formula	space group	case	method	remark	result	lab value
cubic BaSi$_{2}$	-	Se$_\text{Si}$, substituted fraction x = 1/32	PBEsol	-	lattice constant a 6.681 Å; average bond length at the dopant site (3 nearest neighbors) 2.666 Å; relative change in volume per atom 0.997 %	-
NiB	I41/amd	-	MACE-MPA-0 (machine-learned potential)	-	cell volume per atom 7.9 Å3/atom	NiB (Cmcm): volume = 8.02 Å³/atom (diffraction)
CdHgO$_{2}$	Pmmn	-	PBEsol+D3(BJ)	doubtful: it includes the strain energy of another functional's geometry	E$_{f}$ -0.66 eV/atom	-
MgRh2Zn	P4/mmm	neutral Mg-on-Zn antisite, 32-atom cell	HSE06	-	DOS within ~0.4 eV of E$_{F}$ 0.372 states/eV per atom	-
MoTe$_{4}$W	Cmm2	two-dimensional structure, thickness of 3 layers	MS1	-	E$_{vac}$ − E$_{VBM}$ 4.87 eV	-
Mg4ZrNb3N8	R-3m	neutral N interstitial, 32-atom cell	mBEEF	-	DOS within ~0.4 eV of E$_{F}$ 0.257 states/eV per atom	-
Ba2MgCu2	P4/mbm	-	r2SCAN	-	DOS within ~0.4 eV of E$_{F}$ 0.672 states/eV per atom	-
hexagonal ZnIn2S4	P-3m1	Cl substituting for S (site 1 of 4), 1 in 24	r2SCAN+D3(BJ)	-	computed energy of the lowest unoccupied state relative to the highest occupied state 0.000 eV	-
AgPdSn$_{2}$	-	slab cut parallel to the (11-20) plane, roughly 10 angstroms thick	HSEsol	-	E$_{vac}$ − E$_{F}$ 4.57 eV	-
AlO$_{6}$TaZr	P4$_{2}$nm	(100) surface, film 4.7 angstroms in thickness	r2SCAN+D3(BJ)-ATM	-	electron affinity 3.75 eV	-
AuSn4Sb	C2/c	(110) surface, 11.4 Å film	PBEsol	-	specific surface energy 0.38 J/m^2	-
CoNi$_{3}$Pd$_{3}$	Imm2	(010) surface, film 8.9 angstroms in thickness	PET-OMat-S (machine-learned potential)	-	specific surface energy 1.93 J/m^2	-
Sr2CuCrO3S	P4/nmm	-	PBEsol+DMFT	-	highest long-lived on-site d-electron moment in the paramagnetic (PM) phase 2.884 μ_B; largest instantaneous d-shell magnetic moment 3.032 μ_B	-
InScTe$_{3}$	Cmc2$_{1}$	two-dimensional structure, thickness of 2 layers	HSE03	-	computed bandgap 1.08 eV	-
BaMg$_{2}$Sb$_{2}$	I4/mmm	neutral V$_\text{Ba}$, 45-atom supercell	HSE06	-	computed width of the largest electronic gap close to E$_{F}$ 0.702 eV	-
GaIrY	Pnma	(001) surface, film 11.5 angstroms in thickness	PET-OMat-S (machine-learned potential)	-	specific surface energy 1.31 J/m^2	-
Au$_{3}$Pd	Pmm2	neutral V$_\text{Pd}$, 32-atom supercell	HSE06	-	DOS within ~0.4 eV of E$_{F}$ 0.250 states/eV per atom	-
Ba2Se3	P-1	(010) surface, 19.6 Å film	PET-OMat-S+D3(BJ) (machine-learned potential)	-	specific surface energy 0.56 J/m^2	-
Ag$_{6}$Au$_{8}$Pt	R-3	neutral Ag$_\text{Au}$ (next to 6 Ag and 7 Au), 30-atom supercell, elemental reference states	PET-MAD-S 1.6 (machine-learned potential)	-	E$_{form}$ -0.04 eV	-
Hf2ZrNi2Pd2As4	Fmm2	-	HSE06	-	ρ 8.768 g/cm3; average nearest-neighbor distance 2.506 Å; lattice constant a 8.265 Å; length of lattice vector b 8.337 Å; lattice parameter c 11.85 Å; mean nearest-neighbour (NN) distance of nickel for a coordination number of 7 2.502 Å	-
FeLaSi	P4/nmm	-	PBEsol	-	cell volume per atom 19.2 Å3/atom	-
Ba$_{8}$CuPd$_{3}$	R-3m	-	PBEsol	-	DOS within ~0.4 eV of E$_{F}$ 0.754 states/eV per atom	-
Cl$_{5}$CoLa$_{4}$	C2/m	(100) surface, film 16.0 angstroms in thickness	BLYP	doubtful: it includes the strain energy of another functional's geometry	specific surface energy 0.01 J/m^2	-
Br$_{6}$GeSbTl	P312	(11-20) surface, film 7.1 angstroms in thickness	r2SCAN	-	electron affinity 3.59 eV	-
Ag4ZnIn2	C2/m	(100) surface, 17.4 Å film	r2SCAN+D3(BJ)-ATM	-	specific surface energy 0.92 J/m^2	-
AlAsSZn	R3m	-	PBEsol	-	E$_{f}$ -0.63 eV/atom	-
triclinic CuWO4	P-1	In substituting for W, 1 in 4	r2SCAN	not the ground state	ΔE$_{sub}$ 6.90 eV	-
BaGdO$_{2}$	R-3m	-	SevenNet-l3i5 (machine-learned potential)	-	E$_{f}$ -2.67 eV/atom	-
YRuGa3	Pm-3m	Ge substituting for Ga (14-fold site), 1 in 18	r2SCAN	-	lattice constant a 6.382 Å; average bond length at the dopant site (14 nearest neighbors) 3.205 Å; relative change in volume per atom -0.297 %	-
F$_{3}$Pb	I4/mmm	-	PBEsol	-	cell volume per atom 22.4 Å3/atom	-
CoSiZr	P4/nmm	(100) surface, film 5.6 angstroms in thickness	HSE06	-	E$_{vac}$ − E$_{F}$ 3.86 eV	-
Cd$_{2}$IP$_{3}$	C2/c	(010) surface, film 13.9 angstroms in thickness	PBEsol	-	computed bandgap 0.22 eV	bulk Cd2IP3 (C2/c): band gap = 1.74 eV (powder)